Simulation summary

PtScSi (Pnma, no. 62) | r2SCAN+rVV10 | surface energy of the lowest termination of the easiest face: 1.76 J/m² | work function of the lowest termination of the easiest face: 3.63 eV
GaBiTeO6 (P-31c, no. 163) | HSE06 | calculated least direct gap: 3.94 eV | calculated band gap with spin-orbit coupling: 3.09 eV [observed: GaBiTeO6 (P312): band gap 3.49 eV (298 K, UV-vis diffuse reflectance)]
Mo6InSe4S4 (P1, no. 1) | r2SCAN+rVV10 | shear modulus: 26 GPa | Young's modulus: 70 GPa
Rh2Zr4N(311) slab (Fd-3m, no. 227) | PBEsol | surface energy: 2.20 J/m2
Ga9Os2Lu3(100) slab (Immm, no. 71) | r2SCAN | surface energy: 1.42 J/m2
Co6FeMn (Amm2, no. 38) | r2SCAN+rVV10 | formation energy: -0.11 eV/atom
Be7NiAl8Si8N24 (P1) | r2SCAN | formation energy: -1.36 eV/atom
Cu6Ni (R-3m, no. 166) | RPBE (remark: relaxed again to a volume 8% larger than its try's) | adsorption energy of H by RPBE: -0.29 eV
Y4GeSe3 (I4/mmm) | r2SCAN | magnetic moment: 0.00 μB/atom
Ga2InAs3 (Cc, no. 9) | G0W0 with spin-orbit coupling | calculated band gap: 0.92 eV
ScRuSi (P-62m), (10-11) surface, slab: large | r2SCAN | adsorption energy of H by r2SCAN: -1.02 eV
Lu16V15O64As (I-4m2, no. 119) | r2SCAN | formation energy: -3.21 eV/atom